Computed values

formula, symmetry, system, method, remark, result, measured
NiV2O6, P-1, element: Ni, PBEsol+U+V, -, mean U_LR 8.90 eV; metal–ligand Hubbard ⟨V⟩ (LR) 1.25 eV; PBEsol+U+V d-orbital weight at the VBM 10 %, -
Cs2Ag2ZrTe4, C222, -, HSE06+D3, -, cell volume per atom 34 Å^3/atom, volume = 35.74 Å³/atom (diffraction)
CaNi₃Ga₂, "P6₃/mmc, no. 194", -, DFT-r2SCAN, -, cell volume per atom 15 Å^3/atom, -
Mg2Cd3TeS4, I-4m2, "light: lamp, lifetime: 1, gap: HSE06, bands: semilocal, shift: 0.13", AMSET (on r2SCAN's bands), with an input set by hand, μe in the photovoltaic cell 191.0 cm²/(V s); hole mobility μp in the solar cell 23.4 cm²/(V s), -
O'3-sodium nickelate, "C2/m, no. 12", -, DFT-HSE06, -, theoretical smallest valence-to-conduction band separation at the same k-point 2.34 eV, -
CaAg₂Te₂, "P-3m1, no. 164", -, DFT-HSE06, -, theoretical smallest valence-to-conduction band separation at the same k-point 1.79 eV; theoretical band gap including spin-orbit coupling 1.52 eV, -
Mg2TeSe, R3m, -, derived from diffusion Monte Carlo on cohesion (with LDA's fixed nodes) and from the RPA on formation and cohesion (on r2SCAN's orbitals), -, RPA underestimation of the cohesive energy 0.20 eV/atom, -
Sb₄SiS₈, "F-43m, no. 216", -, r2SCAN+rVV10, -, cell volume per atom 25 Å^3/atom, -
rocksalt cadmium(II) oxide, -, -, DFT-r2SCAN, -, energy of the zinc blende (B3) polymorph relative to this phase 93 meV atom⁻¹, -
NiCo₂S₄ (nickel cobalt sulfide), "C2/m, no. 12", -, DFT-r2SCAN, -, E_f -0.5 eV/atom, -
CaZnSn(20-23) surface, "P6₃/mmc, no. 194", -, DFT-r2SCAN, -, surface energy γ 0.8 J/m², -
ScMoSi, "Pnma, no. 62", -, DFT-r2SCAN, -, net magnetic moment μ 0.0 μB/atom, -
Ca3PN, Pm-3m, -, r2SCAN+rVV10, -, shear modulus 59 GPa; elastic modulus (E) 139 GPa, -
Hg₃AsBr₃, "Pnma, no. 62", -, r2SCAN+rVV10, -, density 7.53 g/cc; signed distance to the hull of all other phases (positive above) 13 meV atom⁻¹; cohesive energy 1.80 eV/atom, -
Zr₈N₅, "R-3m, no. 166", -, DFT-r2SCAN, -, net magnetic moment μ 0.0 μB/atom, -
CsMgBr₃ (cesium magnesium tribromide), "P6₃/mmc, no. 194", -, r2SCAN+rVV10, -, net magnetic moment μ 0.0 μB/atom, -